C12H10Cl2ZnN2O4 [P-1] was studied in PET-MAD-S 1.6+D3(BJ) (machine-learned potential), where its volume equals 10.3 A^3/atom.

C4H10S [P1] was studied in r2SCAN+D3(BJ), where its volume equals 8.8 A^3/atom.

LiCrO2 [C2/m] (biaxial ε_∥ = +1.5%, (001) plane) was studied in rigid-ion Morse (force field) (remark: doubtful: it relaxed to a cell whose proportions differ from the given one's by over 8%), where its volume equals 8.9 A^3/atom. In experiments on unstrained LiCrO2 (R-3m), the volume is 8.76 Å³/atom (diffraction).

CuAl6 [C2/m] (external pressure of 5 GPa) was studied in PET-OMat-S (machine-learned potential), where its volume equals 14.8 A^3/atom.

SnTiS3Te [P3m1] was studied in r2SCAN+rVV10, where its volume equals 23.3 A^3/atom.

HfTi2Pt4Sb4 [C2] was studied in HSE06 hybrid DFT, where its volume equals 21.5 A^3/atom.

Within DFT (PBEsol), MoWCoNi2Si4 [C2] (external pressure of 16 GPa) is found to have a volume of 12.8 A^3/atom.

Cr2PtPdNi2 [P4/mmm] was studied in DFT (PBEsol) (remark: not the ground state; doubtful), where its volume equals 12.2 A^3/atom.

La3Cd2Sn4 [C2/m] was studied in DFT (PBEsol), where its volume equals 27.7 A^3/atom.

C6H4N2O [P21/c] was studied in rVV10, where its volume equals 10.1 A^3/atom. In the lab, it shows a volume of 10.66 Å³/atom (295 K, diffraction).

Within DFT (PBEsol), Mn3Fe9NiPt2 [Cm] (remark: doubtful) is found to have a volume of 11.5 A^3/atom.

Within DFT (PBEsol), Zr2N2Te [P63/mmc] is found to have a volume of 16.2 A^3/atom.

Zr2Ta3Cr [R-3m] was studied in LAK, where its volume equals 19.8 A^3/atom.

Within CHGNet 0.3.0+D3(BJ) (machine-learned potential), PbZrO3 [Amm2] (+0.75% [001] uniaxial strain) is found to have a volume of 15.0 A^3/atom. As measured, unstrained PbZrO3 (Amm2) has a volume of 14.36 Å³/atom (diffraction).

Ir4Sb4SeS3 [R3] was studied in DFT (PBEsol), where its volume equals 18.6 A^3/atom.

C5H4F2OS2 [C2/c] (biaxial ε_∥ = +0.5%, (100) plane) was studied in r2SCAN+D3(BJ), where its volume equals 12.9 A^3/atom.

HfSe2I2 [P-1] was studied in HSE06+D3, where its volume equals 32.7 A^3/atom.

TiPt2Al [Fm-3m] was studied in HSE12s, where its volume equals 15.1 A^3/atom.

Within MACE-MPA-0 (machine-learned potential), Cs2YInI6 [P4/mmm] is found to have a volume of 51.7 A^3/atom.

Co5Ga4Al [P4/mmm] (+0.75% uniaxial strain along [110]) was studied in HSE06 hybrid DFT, where its volume equals 11.4 A^3/atom.

NaAuSe [P63/mmc] was studied in DFT (PBEsol), where its volume equals 22.6 A^3/atom.

Within r2SCAN meta-GGA, tetragonal perovskite BaTiO3 is found to have a volume of 12.9 A^3/atom. As measured, BaTiO3 (P4mm) has a volume of 12.86 Å³/atom (diffraction).

Within DFT (PBEsol), Al4NPAs2 [P3m1] (external pressure of 2 GPa) is found to have a volume of 18.5 A^3/atom.

Mo6Ni7 [R-3m] (+1% [1-100] uniaxial strain) was studied in EAM (force field), where its volume equals 13.5 A^3/atom.